Compound, Symmetry, System, Theory, Remark, Result, observed
PbO, -, "neutral O vacancy in a sheet, 36-atom cell", HSE06, -, theoretical maximum bandgap in the neighbourhood of the Fermi energy 1.743 eV; theoretical energy gap between occupied and unoccupied states 1.655 eV, -
SiSSe, P3m1, "sheet, 3L", PBEsol+D3(BJ), doubtful, VBM depth below vacuum 6.02 eV, -
HfO2(100) slab, Pca21, 5.2-Å-thick slab, SCAN, -, VBM depth below vacuum 7.74 eV, -
ordered Cd0.75Zn0.25Te0.25Se0.75, R3m, -, PBEsol, -, V/N 28.4 Å^3/atom, -
AuCu3-type ScIn3, Pm-3m, -, PBEsol, -, a-axis lattice constant 4.454 Å, a = 4.477 Å (Cu3Au type)
GaIn5As3P3, Pm, -, WC, -, orientationally averaged effective hole mass (harmonic average) 0.070 mₑ, -
delafossite CuScO2, R-3m, "neutral Li interstitial defect (Li_i), 28 atoms per supercell", PBEsol, -, largest atomic shift in the host crystal 0.478 Å, -
Sn3S5Se, P3m1, "neutral S vacancy (site 2 of 5), 36-atom cell, from the pure elements", LDA, doubtful: it includes the strain energy of another functional's geometry, formation energy 1.87 eV, -
InAl3AsBi3, Cm, -, PBEsol, -, shortest interatomic contact 2.479 Å, -
Y2BNBr2, Cm, -, LDA, -, DOS within ~0.2 eV of EF 0.335 states/eV per atom, -
Zr2PbBaO6, Amm2, "neutral interstitial Pb (Pb_i), pure-element reservoirs, 30-atom supercell", PBEsol, -, formation energy 5.33 eV, -
In4Se3S, P3m1, "neutral Se interstitial, 32-atom cell", PBE+D3(BJ), -, theoretical maximum bandgap in the neighbourhood of the Fermi energy 0.373 eV; theoretical energy gap between occupied and unoccupied states 0.373 eV, -
Ba2HF3(11-20) slab, R3m, 8.7-Å-thick slab, PBE0@PBE, -, theoretical energy band gap 4.84 eV, -
Si2GeSn, P3m1, -, PBEsol, -, a-axis lattice constant 4.045 Å; unit-cell parameter c 6.744 Å, -
Al7P3Sb3As, P1, -, PET-OMat-S (machine-learned potential), -, V/N 24.8 Å^3/atom, -
ordered Mg0.75Zn0.25O, Pm-3m, "neutral Mg-on-Zn antisite (Mg_Zn), 32 atoms per supercell", HSE06@PBE, -, theoretical maximum bandgap in the neighbourhood of the Fermi energy 4.603 eV; theoretical energy gap between occupied and unoccupied states 4.603 eV, -
hawleyite (CdS), -, -, PBEsol, -, V/N 24.7 Å^3/atom, volume 24.81 Å³/atom (diffraction)
SnGe10Si, Pm, "neutral interstitial Ge (Ge_i), pure-element reservoirs, 24-atom supercell", PBEsol+D3(BJ), doubtful: it includes the strain energy of another functional's geometry, formation energy 2.21 eV, -
Ga2Al2BiAs3, Fmm2, -, PBE, doubtful: it includes the strain energy of another functional's geometry, ΔH_mix relative to GaAlBi2 (P-4m2) and GaAlAs2 (P-4m2) 35.94 meV/atom, -
AlCuTi2, Pmmm, "neutral missing Cu atom (V_Cu), 32 atoms per supercell", PBEsol, -, DOS within ~0.4 eV of EF 0.988 states/eV per atom, -
Cu2O, Pn-3m, "(111) surface, 12.2 Å film", PBEsol, -, CBM depth below vacuum 4.27 eV, Cu2O (Pn-3m): electron affinity 3.1 eV (approximate value)
wurtzite Si0.5Ge0.5, -, "S incorporated on the Ge sublattice (S_Ge), 1/18 substitution", r²SCAN, -, theoretical energy gap between occupied and unoccupied states 0.000 eV, -
Li2TaNbO6, R-3, -, vdW-DF-C09, -, orientationally averaged effective hole mass (harmonic average) 1.686 mₑ, -
R8 Ge(11-20) slab, -, H-terminated 16.0 Å slab, PBEsol, doubtful, work function φ 4.07 eV, -